DFT results

According to DD-r2SCANH with spin-orbit coupling, α-Cs2MoO4 in Pnma has a minimum direct energy gap less the fundamental gap with the dielectric-dependent hybrid DD-r²SCANH of 0.00 eV.

According to PBEsol, tetragonal LiInO₂ has a formation energy of -1.78 eV/atom.

According to r2SCAN+rVV10, LaSb₃S₆ in P2₁/m has a B0 of 33 GPa.

According to PBEsol, the (001) surface of CsMg2Au4 in P4/mmm has a γ_surf of 0.24 J m-2.

At the first-order quasi-harmonic phonons in HSE06 (with r2SCAN's k-mesh correction) level, wurtzite SiC shows a HSE06 equilibrium volume at 300 K with phonon contributions of 10.37 Å³ per atom and an absolute ratio of negative- to positive-Grüneisen mode contributions to thermal expansion at 300 K (HSE06) of 0.00 %. Experimentally, it has a volume of 10.34 Å³/atom (diffraction).

According to r²SCAN, a (001)-oriented Sb₂SiO₅ surface in P2₁ has a γ_surf of 0.04 J m-2.

At the RPBE level, the (210) surface of TiCoP in Pnma shows a RPBE E_ads(N₂, molecular) of -0.40 eV.

According to HSE06, ZnInAl4As5Te in Pmc21 (carriers: holes) has a mh* in the lightest direction (HSE06) of 0.38 mₑ, a HSE06 hole effective mass along the heaviest direction of 1.12 mₑ, an assured DOS mass md* for holes from HSE06 of 0.47 mₑ, a hole Fermi surface complexity factor (HSE06) of 0.8, an assured p-type complexity factor at the HSE06 level of 0.8 and a minimum vertical separation between the two highest valence bands near the VBM (HSE06) of 0.07 eV.

At the HSE06 level, Pr7AuV4O16(AsO4)4 in I-42m (remark: 4f levels left out) shows a calculated E_gap with SO coupling of 2.74 eV.

At the r²SCAN level, Pt27Cu5 in Cmmm shows a shear modulus G of 78 GPa and an elastic modulus (E) of 214 GPa.

According to HSE06, ZnGeF₆ in R3̄ has a calculated smallest valence-to-conduction band separation at the same k-point of 7.37 eV and a calculated E_gap with SO coupling of 7.31 eV.

At the r²SCAN level, Ni₂GaSi₂ in P4/mmm shows a density of 6.46 g/cm³, an E_coh per atom of 4.62 eV/atom and a Fermi-level density of states of 0.187 per eV per atom.

At the r²SCAN level, Pr₂Ge₂O₇ in Fd3̄m shows a shear modulus G of 102 GPa and an elastic modulus (E) of 262 GPa.

At the r2SCAN+rVV10 level, Ba2BiInS5 in Pnma shows a density of 5.00 g/cm³, a decomposition energy (negative if stable) of 50 meV per atom and an E_coh per atom of 4.25 eV/atom. In the lab, Ba2BiInS5 (Cmc21) shows a density of 5.118 g/cm³ (single crystal, 293 K, X-ray density, single-crystal X-ray diffraction).

According to r²SCAN, Sc₄Zr₄C₇ in I4/mmm (remark: the magnetic order is undecided) has a net spin moment of 0.07 Bohr magnetons per atom.

At the r2SCAN+rVV10 level, SnSi₉ in P2₁ shows a net spin moment of 0.00 Bohr magnetons per atom.